Task: estimate the SevenNet-l3i5+D3(BJ) (machine-learned potential) result for the Zn_Ga defect in GaSb (site fraction 1/16).
Answer: ΔE_sub 0.1 eV

Q: What does vdW-DF2 give for CsCl-type LaZn (space group #221)?
A: The average DOS within approximately ±0.4 eV of the Fermi level is 0.947 states/eV per atom.

Task: estimate the r2SCAN result for the (100) surface of GeSi3O8 (space group Cmmm) (9.1 Å film).
Answer: ionization energy 8.1 eV

Task: estimate the PBEsol result for the O_N defect (next to 1 In and 5 Sc) in monoclinic InN5Sc4 (space group #12) (site fraction 1/15) (remark: doubtful: it includes the strain energy of another functional's geometry).
Answer: ΔE_sub -2.7 eV

Q: What does PBE give for tetragonal NaS2 (space group #122)?
A: The a is 9.686 Å and the unit-cell edge length c is 11.95 Å.
As measured, it has a = 9.597, c = 11.789 Å (diffraction).

Task: estimate the PBE result for the V_Fe^0 defect in rhombohedral FeNi (space group #166) (Ni-rich limit, 32-atom supercell).
Answer: defect formation energy 1.7 eV

Task: estimate the SevenNet-0 (machine-learned potential) result for a (1 1 0)-oriented surface of theta-Al2O3 (d_slab = 11.4 Å).
Answer: γ_surf 1.8 J/m^2
Measurements on Al2O3 (phase not stated) find a mean surface energy of 0.905 J/m² (polycrystal).

Task: estimate the PBEsol result for HfTiNbN3 (space group Imm2).
Answer: average DOS within approximately ±0.4 eV of the Fermi level 0.376 states/eV per atom

Q: What does rev-vdW-DF2 give for a freestanding sheet of orthorhombic GeS (space group #62) (1 ML)?
A: The ionization energy is 5.1 eV.
Experiment gives GeS (orthorhombic (GeS-type, Pnma)) an ionisation energy of 5.7 eV (photoemission).

Task: estimate the PBEsol result for the (110) surface of NaSi2N3 (space group Cmc21) (4.8 Å film).
Answer: mean nearest-neighbour distance 1.807 Å, slab thickness d between the centres of the outermost atoms 4.100 Å and minimum atomic pair distance r_min 1.658 Å

Q: What does HSE06 give for the (100) surface of InGaS3 (space group C2/m) (8.0 Å film)?
A: The E_vac − E_CBM is 4.9 eV.

Q: What does SCAN give for the Se_P defect in rhombohedral Al2NP (space group #166) (site fraction 1/7) (remark: doubtful: it includes the strain energy of another functional's geometry)?
A: The ΔE_sub is 0.3 eV.

Q: What does MACE-MPA-0 (machine-learned potential) give for the (0001) surface of corundum-type In2O3 (space group R-3c) (7.4 Å film)?
A: The γ_surf is 1.1 J/m^2.

Task: estimate the optB88-vdW result for the (110) surface of MnFePdNi (space group P4mm) (3.8 Å film).
Answer: work function 4.5 eV

Task: estimate the LDA result for a sheet of SnGeSb4Te8 (space group C2/m) (1 layer).
Answer: computed smallest direct gap 0.775 eV

Q: What does PBE give for a (0 0 1)-oriented surface of monoclinic BN2Sc (space group #12) (d_slab = 9.9 Å)?
A: The γ_surf is 0.5 J/m^2.

Task: estimate the HSE06 result for a freestanding sheet of Cl2HgO2Ti (remark: doubtful).
Answer: ionization energy 8.6 eV

Task: estimate the PBE result for the (100) surface of PtCuAl4 (space group I422) (6.1 Å film).
Answer: γ_surf 1.3 J/m^2

Task: estimate the PW91 result for a (0 1 0)-oriented surface of monoclinic Ge2SSnTe2 (space group #8) (d_slab = 8.4 Å).
Answer: ionization energy 4.8 eV

Task: estimate the PBE result for a (1 1 0)-oriented surface of GaP (d_slab = 9.7 Å).
Answer: ionization energy 5.3 eV
Experiment gives it an ionisation energy of 5.95 eV ((110) face).

Task: estimate the PBE result for the (111) surface of Fe (space group Fm-3m) (15.7 Å film) (remark: doubtful).
Answer: γ_surf 2.7 J/m^2
Measurements on Fe (phase not stated) find a mean surface energy of 2.1 J/m² (generally measured just below melting point).

Task: estimate the PBEsol result for the Hg_In defect in cubic BiIn (space group #216) (site fraction 1/16).
Answer: average DOS within approximately ±0.4 eV of the Fermi level 0.221 states/eV per atom

Q: What does PET-OMAD-S (machine-learned potential) give for a (11-20)-oriented surface of rhombohedral Br3Cl3CsKPt (space group #160) (d_slab = 15.0 Å)?
A: The γ_surf is 0.1 J/m^2.

Task: estimate the LDA result for rhombohedral Au2Cu3PdSn6 (space group #146).
Answer: average DOS within approximately ±0.4 eV of the Fermi level 0.348 states/eV per atom